HfWS2Te2 (space group P3m1) by LDA (remark: doubtful: it includes the strain energy of another functional's geometry) → formation energy -0.70 eV atom⁻¹
W2Ru5Cu (space group Amm2) by HSEsol+SOC → near-Fermi-level density of states (DOS, window half-width ≈ 0.2 eV) 0.520 states/eV per atom
Mg3CdZn2S6 (space group Cm) by PET-OMAD-S (machine-learned potential) → incompressibility 62 GPa
HfSc3Zn2Al6 (space group R3m) by r2SCAN → a-axis length 5.317 Å, lattice constant c 25.49 Å, calculated density 4.837 g cm⁻³, mean nearest-neighbour (NN) spacing 2.760 Å
cotunnite-type SnCl2 (space group Pnma), starting from the P21/c structure by r2SCAN+rVV10 → calculated density 4.029 g cm⁻³, mean nearest-neighbour (NN) spacing 2.680 Å, a-axis length 7.800 Å, unit-cell edge length b 4.326 Å, lattice constant c 9.264 Å, closest interatomic contact involving tin 2.644 Å [expt.: density = 3.95 g/cm³ (orthorhombic, 298 K), a = 7.793, b = 4.43, c = 9.207 Å (diffraction, on the paper's own axes)]
MgHf2Ni4Al (space group P-3m1), -0.5% biaxial strain in the (10-10) plane by r2SCAN → volume per atom 14.5 Å³ per atom
Rb2Na3Br5 (space group C2/m), -0.5% uniaxial strain along [001] by r2SCAN → volume per atom 32.5 Å³ per atom
TaTiSi (space group P4/nmm) by r2SCAN+rVV10 → near-Fermi-level density of states (DOS, window half-width ≈ 0.2 eV) 0.507 states/eV per atom
Pt5PdS12 (space group C2/m), +1.6% strain applied along the [100] axis by r2SCAN+rVV10 → computed Eg (direct) 0.831 eV
RbMnBi (space group P4/nmm) by PBEsol (remark: not the ground state) → a-axis length 4.772 Å, lattice constant c 8.610 Å, calculated density 5.917 g cm⁻³, mean nearest-neighbour (NN) spacing 3.112 Å [expt.: a = 4.785 Å (powder, 4.2 K, neutron diffraction)]
MnGa2SbO8 (space group Cmmm) by r2SCAN → distance from O to its farthest first-shell neighbor 2.004 Å
Ba4Ni (space group Pm-3m) by MS-B86bl → near-Fermi-level density of states (DOS, window half-width ≈ 0.2 eV) 0.816 states/eV per atom
Ni2Pd2Au3In2 (space group P-1), ordering with P-1 symmetry, 43% of pairs unlike by PBEsol → formation energy -0.21 eV atom⁻¹
Mg2BeZn2Te5 (space group I-4m2), uniaxial ε_[110] = -2.4%, ε⊥ = 0 by PBEsol → computed bandgap 1.84 eV
TiNiGa (space group P-62m) by optB88-vdW → volume per atom 13.9 Å³ per atom [expt.: volume = 14.08 Å³/atom (diffraction)]
CsCl-type YbIn by HSE06 (remark: doubtful) → near-Fermi-level density of states (DOS, window half-width ≈ 0.2 eV) 0.429 states/eV per atom
RbEuSe2 (space group R-3m) by SevenNet-0 (machine-learned potential) → Voigt–Reuss–Hill shear modulus 12.06 GPa, modulus of elasticity (Hill average) 31.63 GPa, C11 44.05 GPa, C12 17.79 GPa, C13 21.26 GPa, C33 43.53 GPa
NbNi4 (space group I4/m) by r2SCAN → calculated density 9.259 g cm⁻³, mean nearest-neighbour (NN) spacing 2.497 Å, a-axis length 5.751 Å, lattice constant c 3.553 Å, ⟨dNN⟩ (Nb site, 12-fold coordination) 2.568 Å
CsPrS2 (space group R-3m), external pressure of 1 GPa by BEEF-vdW → volume per atom 31.5 Å³ per atom
MnRu2As (space group P4/mmm), FM configuration by HISS → net spin moment 1.06 Bohr magnetons per atom
Co2NiGa (space group P4/mmm) by r2SCAN+SOC → net spin moment 0.81 Bohr magnetons per atom
KHgTlCl6 (space group P312) by r2SCAN (remark: doubtful) → hole effective mass (harmonic mean over directions) 3.163 mₑ
ZnNi5 (space group Cmmm) by r2SCAN → near-Fermi-level density of states (DOS, window half-width ≈ 0.2 eV) 0.944 states/eV per atom, spin polarization ratio near the Fermi energy -60.56 %, highest spin moment of any atom 0.556 μB
La4PTe2S (space group P2/m) by MACE-MPA-0 (machine-learned potential) (remark: without LO-TO splitting) → highest phonon wavenumber at q = 0 (without LO–TO splitting) 234 cm^-1